Simulation summary

When As2 Fe1 Mo1 [P2_1/m] is calculated with DFT-r2SCAN, the maximum local moment m_max is 2.66 Bohr magnetons, the volume magnetization μ_0M is 0.00 T, the absolute value of the spin polarization at E_F is 0.00 % and the min(E_non-FM) − E_FM is -57 meV per magnetic atom. We ran DFT-r2SCAN on Ag23 Al7 Eu1 F48 Mg1 [P1] (remark: the magnetic order is undecided) and found that its maximum local moment m_max is 6.39 Bohr magnetons, its volume magnetization μ_0M is 0.07 T, its absolute value of the spin polarization at E_F is 73 % and its min(E_non-FM) − E_FM is 0.0 meV per magnetic atom. We ran DFT-r2SCAN on O2 Sc1 Zr2 [P-3m1] and found that its maximum local moment m_max is 0.03 Bohr magnetons, its volume magnetization μ_0M is 0.03 T and its absolute value of the spin polarization at E_F is 3 %. In the lab, MnNiSi (Pnma) shows a saturation moment per atom of 0.8733 μB (saturation magnetization). We ran DFT-r2SCAN on orthorhombic MnNiSi and found that its maximum local moment m_max is 3.15 Bohr magnetons, its volume magnetization μ_0M is 0.99 T, its absolute value of the spin polarization at E_F is 10 % and its min(E_non-FM) − E_FM is 55 meV per magnetic atom. Measurements on Fe2 Sc1 (P63/mmc) find a net moment of 0.967 μB/atom (at 4.2 K, by magnetometry). We ran DFT-r2SCAN on Fe2 Sc1 [Fd-3m] and found that its maximum local moment m_max is 2.45 Bohr magnetons, its volume magnetization μ_0M is 0.89 T, its absolute value of the spin polarization at E_F is 29 % and its min(E_non-FM) − E_FM is 148 meV per magnetic atom. When BaAlSi [P213] is calculated with DFT-r2SCAN, the maximum local moment m_max is 0.07 Bohr magnetons, the volume magnetization μ_0M is 0.00 T, the absolute value of the spin polarization at E_F is 0.00 % and the min(E_non-FM) − E_FM is -13.1 meV per magnetic atom. We ran DFT-r2SCAN on YNi3Al4O12 [Im-3] and found that its maximum local moment m_max is 0.85 Bohr magnetons, its volume magnetization μ_0M is 0.20 T and its min(E_non-FM) − E_FM is 1 meV per magnetic atom. When Fe1 Ge16 O48 P1 Si6 [P1] is calculated with DFT-r2SCAN (remark: the magnetic order is undecided), the maximum local moment m_max is 3.72 Bohr magnetons. We ran DFT-r2SCAN on Co1 Fe2 Pd2 [I4/mmm] and found that its maximum local moment m_max is 3.25 Bohr magnetons, its volume magnetization μ_0M is 1.55 T, its absolute value of the spin polarization at E_F is 56 % and its min(E_non-FM) − E_FM is 7 meV per magnetic atom. When YGe [Cmcm] is calculated with DFT-r2SCAN, the maximum local moment m_max is 0.03 Bohr magnetons, the volume magnetization μ_0M is 0.02 T and the absolute value of the spin polarization at E_F is 18 %. When Al2 Mg1 O8 V3 [R-3m] is calculated with DFT-r2SCAN, the maximum local moment m_max is 1.73 Bohr magnetons, the volume magnetization μ_0M is 0.00 T and the min(E_non-FM) − E_FM is -71 meV per magnetic atom. When Ir4 Mn1 Os1 Re2 [Pmma] is calculated with DFT-r2SCAN, the maximum local moment m_max is 3.50 Bohr magnetons, the volume magnetization μ_0M is 0.00 T, the absolute value of the spin polarization at E_F is 0.00 % and the min(E_non-FM) − E_FM is -285 meV per magnetic atom. We ran DFT-r2SCAN on Al3 Fe2 Re5 Sb2 [I4mm] (remark: the magnetic order is undecided) and found that its maximum local moment m_max is 2.02 Bohr magnetons, its volume magnetization μ_0M is 0.00 T, its absolute value of the spin polarization at E_F is 0.00 % and its min(E_non-FM) − E_FM is -71 meV per magnetic atom. When Fe3 O10 Sb2 [P4_2/mnm] is calculated with r²SCAN+U (remark: the magnetic order is undecided), the maximum local moment m_max is 3.96 Bohr magnetons, the volume magnetization μ_0M is 0.29 T, the absolute value of the spin polarization at E_F is 100 % and the min(E_non-FM) − E_FM is -49 meV per magnetic atom. We ran DFT-r2SCAN on Ni5Pt4 [C2/m] (remark: the magnetic order is undecided) and found that its maximum local moment m_max is 1.06 Bohr magnetons, its volume magnetization μ_0M is 0.58 T, its absolute value of the spin polarization at E_F is 59 % and its min(E_non-FM) − E_FM is 3 meV per magnetic atom. We ran DFT-r2SCAN on Ce1 Cs1 S3 Zn1 [Cmcm] and found that its maximum local moment m_max is 1.00 Bohr magnetons, its volume magnetization μ_0M is 0.00 T and its min(E_non-FM) − E_FM is -1 meV per magnetic atom.